Calculated properties

[vdW-DF2] Pb2NH in P-3m1, #164 (remark: without LO-TO splitting): highest optical phonon frequency at Γ = 474 cm^-1
[HSE06] copper(I) selenide in Pn-3m, #224 (remark: without LO-TO splitting): highest optical phonon frequency at Γ = 318 cm^-1
[optB88-vdW] TlIrTe2 in P-3m1, #164 (remark: without LO-TO splitting): highest optical phonon frequency at Γ = 170 cm^-1
[PBEsol] Sr2Al2Si2PN5 in P1 (remark: without LO-TO splitting): highest optical phonon frequency at Γ = 950 cm^-1
[MACE-MPA-0 (machine-learned potential)] V2SiO5 in I41/amd, #141 (remark: without LO-TO splitting): highest optical phonon frequency at Γ = 896 cm^-1
[MACE-MPA-0 (machine-learned potential)] Na2MnSnI6 in R3, #146 (remark: without LO-TO splitting): highest optical phonon frequency at Γ = 136 cm^-1
[r2SCAN+D3(BJ)] LuAuO2 in P63/mmc, #194 (remark: without LO-TO splitting): highest optical phonon frequency at Γ = 700 cm^-1
[PBEsol] Sr6Si2N in Fm-3m (remark: without LO-TO splitting): highest optical phonon frequency at Γ = 391 cm^-1
[PBEsol] Ti2Ni2Si in Immm, #71 (remark: without LO-TO splitting): highest optical phonon frequency at Γ = 470 cm^-1
[rVV10] ε-indium monoselenide in P-6m2, #187, +3.38% [1-100]/[0001] shear strain (remark: without LO-TO splitting): highest optical phonon frequency at Γ = 211 cm^-1 [lab value: unstrained InSe (P-6m2): highest zone-centre phonon = 226 cm⁻¹ (Raman scattering)]
[PBEsol] CsBaSb in P4/nmm, #129 (remark: without LO-TO splitting): highest optical phonon frequency at Γ = 109 cm^-1
[PBEsol] MoPt2-type VPt2 in Immm, #71, (010) biaxial strain, ε = -0.75% (remark: without LO-TO splitting): highest optical phonon frequency at Γ = 235 cm^-1
[PBEsol] In3Ga3Al2As8 in R3m, #160 (remark: without LO-TO splitting): highest optical phonon frequency at Γ = 364 cm^-1
[PBEsol] MgSe2 in C2/m, #12 (remark: without LO-TO splitting): highest optical phonon frequency at Γ = 268 cm^-1
[PBEsol] WSi in P213, on the lattice of CrSi (remark: without LO-TO splitting): highest optical phonon frequency at Γ = 584 cm^-1
[r2SCAN+D3(BJ)] InGa2Te2Se in Cm, #8, (001) plane strained biaxially by +3%, remaining dimensions unchanged (remark: without LO-TO splitting): highest optical phonon frequency at Γ = 273 cm^-1
[PBEsol] FeSeS in Pmn21, #31 (remark: without LO-TO splitting): highest optical phonon frequency at Γ = 426 cm^-1
[PET-OMAD-S (machine-learned potential)] Mg3Y2Hf in P4/mmm (remark: without LO-TO splitting): highest optical phonon frequency at Γ = 237 cm^-1
[PBEsol] zincblende boron phosphide, -1.2% [001] uniaxial strain (remark: without LO-TO splitting): highest optical phonon frequency at Γ = 817 cm^-1 [lab value: unstrained BP (zinc blende, F-43m): highest zone-centre phonon = 794 cm⁻¹ (300 K, Raman scattering)]
[r2SCAN] Au3Ag in Pmm2, #25, at 4.5 GPa (remark: without LO-TO splitting): highest optical phonon frequency at Γ = 162 cm^-1
[MACE-MPA-0 (machine-learned potential)] TaFeIrZn in F-43m, #216 (remark: without LO-TO splitting): highest optical phonon frequency at Γ = 210 cm^-1
[PET-MAD-S 1.6 (machine-learned potential)] LaPdSi in P-6m2, #187, -1.2% [1-100] uniaxial strain (remark: without LO-TO splitting): highest optical phonon frequency at Γ = 279 cm^-1
[HSE12+SOC] PtSi2 in Fm-3m, #225 (remark: without LO-TO splitting): highest optical phonon frequency at Γ = 321 cm^-1
[PBEsol] Ti6ZrMoC4 in R3m, #160 (remark: without LO-TO splitting): highest optical phonon frequency at Γ = 723 cm^-1